| Formula | Symmetry | Method | Volume [Å³ per atom] | experiment |
|---|---|---|---|---|
| VNbSe4 | P21/c | PET-OMat-S (machine-learned potential) | 21.2 | - |
| Zn$_{5}$MgO$_{6}$ | #115 | rigid-ion Morse (force field) | 14.4 | - |
| AlScGa$_{4}$N$_{6}$ | #8 | MACE-MPA-0 (machine-learned potential) | 11.9 | - |
| AlHf$_{8}$Ge$_{3}$ | #89 | PET-OMat-S (machine-learned potential) | 19.6 | - |
| β-gallium(III) oxide | - | MACE-MPA-0 (machine-learned potential) | 10.9 | volume = 10.44 Å³/atom (273 K, diffraction) |
| InZn$_{2}$CuSe$_{4}$ | #42 | DFT (r2SCAN) | 23.7 | - |
| BiSbTe$_{3}$ | #160 | PBE+D3(BJ) | 32.6 | - |
| HfTiSi8C10 | Cm | DFT (PBE) | 11.3 | - |
| sodium hydride | #225 | r²SCAN+D3(BJ)-ATM | 13.4 | volume = 14.53 Å³/atom (diffraction) |
| CdCaC$_{2}$O$_{6}$ | #148 | DFT (PBEsol) | 11.8 | - |
| BC8 carbon | - | DFT (PBEsol) | 5.5 | C (Fd-3m): volume = 5.67 Å³/atom (293 K, diffraction) |
| Ag2HgSiTe4 | I-42m | DFT (PBEsol) | 30.6 | - |
| LiNa$_{2}$ | #164 | WC | 31.7 | - |
| AlInS$_{3}$ | #161 | DFT (PBE) | 19.9 | - |
| Al$_{6}$AsP$_{2}$Sb$_{3}$ | #8 | PET-OMAD-S (machine-learned potential) | 24.9 | - |
| FeCo | #166 | DFT (PBEsol) | 10.7 | FeCo (Pm-3m): volume = 11.66 Å³/atom (diffraction) |
| ReMoWS$_{6}$ | #8 | rev-vdW-DF2 | 17.7 | - |
| TaAg$_{3}$S$_{2}$Te$_{2}$ | #35 | PET-OMat-S (machine-learned potential) | 30.9 | - |
| ordered Hg$_{0.5}$Zn$_{0.5}$S$_{0.5}$Se$_{0.5}$ | #160 | DFT-LDA | 23.5 | - |
| HfTaNbN3 | Cm | DFT (PBE) | 11.0 | - |
| LiInO2 | I41/amd | MACE-MPA-0 (machine-learned potential) | 11.4 | - |
| Al$_{2}$InAs$_{3}$ | #119 | PET-MAD-S 1.6 (machine-learned potential) | 24.6 | - |
| inverse spinel cadmium stannate | #74 | DFT (PBEsol) | 14.1 | Cd2SnO4 (Pbam): volume = 12.51 Å³/atom (diffraction) |
| ordered Sn$_{0.25}$Ge$_{0.75}$ | #156 | DFT (PBEsol) | 25.7 | - |